Ca(VO)2(PO4)2 (Fdd2): calculated and measured properties

### Volume
| source | value | notes |
|---|---|---|
| HSE | 11.13 Å³/atom | calculated |
| PBE+U | 11.51 Å³/atom | calculated |
| r2SCAN+U | 11.09 Å³/atom | calculated |
| measured | 11.15 Å³/atom | 293 K, diffraction |